| crystal | symmetry | system | functional | electron affinity χ [eV] | experiment |
|---|---|---|---|---|---|
| WMoSe$_{2}$Te$_{2}$ | No. 8 | freestanding sheet, 1-layer-thick film | HSE06@PBE | 3.21 | - |
| cubic Na$_{3}$SbSe$_{4}$ | No. 217 | (001) facet, 18.5 Å thick film | revPBE+D3(BJ) | 4.64 | - |
| GeCr$_{2}$SiSe$_{6}$ | No. 146 | freestanding sheet, 1-layer-thick film | DFT (r2SCAN) | 4.67 | - |
| zinc-blende ZnS | F-43m | (110) surface, 17.1 Å film | HSE06@PBE | 3.34 | electron affinity = 3.8 eV ((110) face, photoemission ionisation energy minus band gap) |
| BeZnSe$_{2}$ | No. 122 | (110) facet, 7.8 Å thick film | PBEsol+D3(BJ) | 3.27 | - |
| SrCuO$_{2}$ | No. 63 | (001) facet, 8.0 Å thick film | DFT (PBE) | 3.34 | - |
| B4 MgO | - | (10$\bar{1}$0) facet, 8.6 Å thick film | TPSS | 2.44 | MgO (Fm-3m): electron affinity = 1 eV |
| In$_{3}$P$_{2}$As | No. 44 | (100) facet, 4.2 Å thick film | HSE06@PBE | 3.37 | - |